Computed values

Q: What does DFT-PBEsol give for gold indium telluride (AuInTe2) (space group #160)?
A: The second-order elastic constant C13 is 29.24 GPa, the second-order elastic constant C33 is 69.25 GPa, the second-order elastic constant C44 is 8.65 GPa, the Drude plasma energy ħω_p averaged over directions is 1.881 eV, the unscreened plasma energy in the basal plane is 1.936 eV and the free-carrier plasma energy in the c direction is 1.767 eV.

Task: estimate the DFT-PBEsol result for beryllium zinc sulfide (BeZn4S5) (space group #119).
Answer: second-order elastic constant C13 66.29 GPa, second-order elastic constant C33 117.4 GPa, second-order elastic constant C44 52.11 GPa, Poisson's ratio (Hill) 0.297, vL (polycrystal) 5.825 km/s and transverse acoustic velocity vT in polycrystalline form 3.131 km/s

Q: What does DFT-r2SCAN give for hcp Ti?
A: The second-order elastic constant C13 is 75.98 GPa, the second-order elastic constant C33 is 196.9 GPa, the second-order elastic constant C44 is 51.97 GPa, the Poisson's ratio (Hill) is 0.305, the vL (polycrystal) is 6.393 km/s and the transverse acoustic velocity vT in polycrystalline form is 3.387 km/s.
In the lab, Ti (P63/mmc) shows a C13 of 68 GPa (hcp, single crystal, 73 K), a C33 of 181 GPa (hcp), a C44 of 46.7 GPa (single crystal, 300 K), a Poisson's ratio of 0.321 (293 K), a longitudinal speed of sound of 6000 m/s (mean value) and a transverse speed of sound of 3.1 km/s (isotropic).

Task: estimate the DFT-PBEsol result for PbHgSSe (space group #156).
Answer: second-order elastic constant C13 37.19 GPa, second-order elastic constant C33 75.21 GPa, second-order elastic constant C44 12.25 GPa, Poisson's ratio (Hill) 0.361, vL (polycrystal) 2.976 km/s and transverse acoustic velocity vT in polycrystalline form 1.387 km/s